Calculations on Ga2Li3 [R-3m] with r²SCAN yield an average volume per atom of 15 Å³/atom. In experiments on it, the volume is 15.30 Å³/atom (diffraction).
With r²SCAN, we obtain for Ti5Ca3O12 [Ia-3d] an average volume per atom of 12 Å³/atom.